crystal & symmetry & experimental value & theory & volume [Å³/atom] \\
\hline
beta-Br$_2$Sr & Fm$\bar{3}$m, no. 225 & Br2Sr (P4/n): volume 32.08 Å³/atom (diffraction) & PW91 & 34.4 \\